Calculated properties

Hg4S3Te (space group Amm2)
functional: PET-MAD-S 1.6 (machine-learned potential)
frequency of the lowest Γ-point optical mode (negative values denote imaginary frequencies): 15.97 1/cm

Ca3Al (space group P-6m2)
functional: DFT (PBEsol)
frequency of the lowest Γ-point optical mode (negative values denote imaginary frequencies): 50.33 1/cm

BeZn3Hg2S5Se (space group Cm)
functional: DFT (PBEsol)
frequency of the lowest Γ-point optical mode (negative values denote imaginary frequencies): 17.04 1/cm

HfRh2Zn (space group Fm-3m)
functional: r2SCAN meta-GGA
frequency of the lowest Γ-point optical mode (negative values denote imaginary frequencies): 166.8 1/cm

4H-SnS2 (space group P63mc), at 6 GPa
functional: r2SCAN+D3(BJ)
frequency of the lowest Γ-point optical mode (negative values denote imaginary frequencies): 47.65 1/cm
lattice thermal conductivity at room temperature, averaged over x, y and z: 14.54 W m⁻¹ K⁻¹
lattice thermal conductivity perpendicular to the c axis at room temperature: 18.57 W m⁻¹ K⁻¹
lattice thermal conductivity in the c direction at room temperature: 6.468 W m⁻¹ K⁻¹
mean phonon thermal conductivity κph at room temperature, excluding phonon-isotope scattering: 15.19 W m⁻¹ K⁻¹
lab value: SnS2 (P-3m1): thermal conductivity = 3.45 W/(m K) (nanostructure, 16 nm, in the basal plane, 295 K, microfabricated thermoelectric measurement platform)

chalcopyrite silver aluminium telluride, +1.6% strain along [110], no Poisson relaxation
functional: DFT (PBEsol)
frequency of the lowest Γ-point optical mode (negative values denote imaginary frequencies): 33.33 1/cm

Ta6O (space group C2/m), at p = 10 GPa
functional: MACE-MPA-0 (machine-learned potential)
frequency of the lowest Γ-point optical mode (negative values denote imaginary frequencies): 92.45 1/cm

Sn2SiGe5 (space group Cm), +3% biaxial strain in the (001) plane, other dimensions held
functional: r2SCAN meta-GGA
frequency of the lowest Γ-point optical mode (negative values denote imaginary frequencies): 53.98 1/cm

RuGe2 (space group C2/m), at p = 20 GPa
functional: PET-OMAD-S (machine-learned potential)
frequency of the lowest Γ-point optical mode (negative values denote imaginary frequencies): 140.9 1/cm

wolframite nickel(II) tungstate, biaxial ε∥ = -1.5%, (100) plane
functional: r2SCAN meta-GGA
remark: not the ground state
frequency of the lowest Γ-point optical mode (negative values denote imaginary frequencies): 100.4 1/cm

C5P4 (space group R3c), at 0.5 GPa
functional: r2SCAN+D3(BJ)
frequency of the lowest Γ-point optical mode (negative values denote imaginary frequencies): 37.18 1/cm

Li3Sc3Ag3Al2Ga (space group Imm2), +1% biaxial strain in the (001) plane
functional: DFT (PBEsol)
frequency of the lowest Γ-point optical mode (negative values denote imaginary frequencies): 67.57 1/cm

NiCu2Zn (space group Fm-3m)
functional: optB88-vdW
frequency of the lowest Γ-point optical mode (negative values denote imaginary frequencies): 177.6 1/cm

NaFeSe3 (space group R-3)
functional: DFT (PBEsol)
frequency of the lowest Γ-point optical mode (negative values denote imaginary frequencies): 42.61 1/cm

MnIr (space group Cmmm)
functional: DFT (PBEsol)
remark: not the ground state
frequency of the lowest Γ-point optical mode (negative values denote imaginary frequencies): 64.63 1/cm

CsMg4PAs2 (space group P4/mmm), at p = 3 GPa
functional: vdW-DF-cx
frequency of the lowest Γ-point optical mode (negative values denote imaginary frequencies): 69.44 1/cm

Zn4OTe3 (space group P-43m)
functional: HSE06 hybrid DFT
frequency of the lowest Γ-point optical mode (negative values denote imaginary frequencies): 64.33 1/cm

TiNbSe4 (space group P2/m), biaxial ε∥ = +2%, (001) plane
functional: HSE06+D3(BJ)
frequency of the lowest Γ-point optical mode (negative values denote imaginary frequencies): 114.7 1/cm

VPd2Au (space group P4/mmm)
functional: PET-OMAD-S (machine-learned potential)
frequency of the lowest Γ-point optical mode (negative values denote imaginary frequencies): 77.12 1/cm

TiVCSi (space group P-3m1)
functional: PET-OMAD-S (machine-learned potential)
frequency of the lowest Γ-point optical mode (negative values denote imaginary frequencies): 128.5 1/cm

HfFe4Pd (space group F-43m), +4.5% shear strain between [110] and [001]
functional: MACE-MPA-0 (machine-learned potential)
frequency of the lowest Γ-point optical mode (negative values denote imaginary frequencies): 113.4 1/cm

Li2SnSe3 (space group Imm2)
functional: SevenNet-0 (machine-learned potential)
frequency of the lowest Γ-point optical mode (negative values denote imaginary frequencies): 51.92 1/cm

MoVTe4 (space group P-6m2), -4.5% strain along [1-100], no Poisson relaxation
functional: rVV10
frequency of the lowest Γ-point optical mode (negative values denote imaginary frequencies): 23.31 1/cm

Mg2GaBiO6 (space group R3)
functional: SevenNet-l3i5 (machine-learned potential)
frequency of the lowest Γ-point optical mode (negative values denote imaginary frequencies): 161.5 1/cm

In2BiSbSe4 (space group P2/m), +1.6% (001) biaxial strain, out-of-plane dimension fixed
functional: DFT (PBEsol)
frequency of the lowest Γ-point optical mode (negative values denote imaginary frequencies): 17.70 1/cm

wurtzite magnesium telluride, biaxial ε∥ = +1.5%, (0001) plane
functional: r2SCAN meta-GGA
frequency of the lowest Γ-point optical mode (negative values denote imaginary frequencies): 43.28 1/cm
lattice thermal conductivity at room temperature, averaged over x, y and z: 17.85 W m⁻¹ K⁻¹
lattice thermal conductivity perpendicular to the c axis at room temperature: 17.03 W m⁻¹ K⁻¹
lattice thermal conductivity in the c direction at room temperature: 19.50 W m⁻¹ K⁻¹
mean phonon thermal conductivity κph at room temperature, excluding phonon-isotope scattering: 19.13 W m⁻¹ K⁻¹

LiCu6Ge (space group P-6m2)
functional: MACE-MPA-0 (machine-learned potential)
frequency of the lowest Γ-point optical mode (negative values denote imaginary frequencies): 89.60 1/cm

CdZn4SeTe4 (space group R3m)
functional: DFT (PBEsol)
frequency of the lowest Γ-point optical mode (negative values denote imaginary frequencies): 25.65 1/cm

ZnAl2SnN4 (space group I-4)
functional: r2SCAN meta-GGA
frequency of the lowest Γ-point optical mode (negative values denote imaginary frequencies): 173.6 1/cm
⟨ε∞⟩: 5.284
directionally averaged long-wavelength refractive index: 2.299
birefringence n∥ − n⊥ relative to the optic axis: -0.016

Sn3GeSe4 (space group Pm)
functional: rVV10
frequency of the lowest Γ-point optical mode (negative values denote imaginary frequencies): 24.35 1/cm

BeHg3S2Se2 (space group Fmm2)
functional: r2SCAN meta-GGA
frequency of the lowest Γ-point optical mode (negative values denote imaginary frequencies): 21.25 1/cm

magnesium gallium selenide (MgGa2Se4) (space group P-42m)
functional: r2SCAN meta-GGA
frequency of the lowest Γ-point optical mode (negative values denote imaginary frequencies): 81.47 1/cm